How well do first-principles methods describe LaCrSb3 (Pbcm)?

Bulk modulus: measured: 79.8 GPa (orthorhombic Pbcm, 300 K, synchrotron powder XRD in diamond anvil cell) | calculated: r2SCAN+rVV10 66.8 GPa
Net moment: measured: 0.322 μB/atom (roughly, in 5 T along the easy axis, at 2 K, by SQUID magnetometry, on a single crystal); 0.32 μB (saturation moment per atom, orthorhombic Pbcm, single crystal, 2 K, magnetometry) | calculated: r2SCAN+rVV10 0 μB/atom; r²SCAN 0.546 μB/atom; PBE 0.471 μB/atom; LDA 0.431 μB/atom
Band gap: measured: 0 eV (metallic, no gap) | calculated: LDA 0.00 eV; r2SCAN+rVV10 0.00 eV; r²SCAN 0.00 eV; HSE06 0.00 eV; PBE 0.00 eV